Calculated properties

potassium cuprate(III) (KCuO₂) (Cmcm) / DD-r2SCANH / calculated lowest direct bandgap: 4.635 eV
In₂Pd (Fm3̄m) / DFT (PBEsol) (remark: without LO-TO splitting) / highest phonon wavenumber at q = 0 (without LO–TO splitting): 154 cm⁻¹
zinc-blende BP (F-43m), -1% uniaxial strain along [110] / r2SCAN meta-GGA / cell volume per atom: 12 A^3/atom; vs experiment: unstrained BP (F-43m): volume 11.77 Å³/atom (diffraction)
Ta₆O (C2/m), under biaxial strain of +1.2% in the (001) plane / HSE12s+SOC / cell volume per atom: 16 A^3/atom